Simulation summary

According to DFT (PBEsol), Nb₅N₆ in P6₃/mcm, No. 193 has an average volume per atom of 10.9 A^3/atom. Experiment gives it a volume of 11.02 Å³/atom (diffraction).
According to DFT-LDA, Cr2S3 in R-3 has an average volume per atom of 14.8 A^3/atom.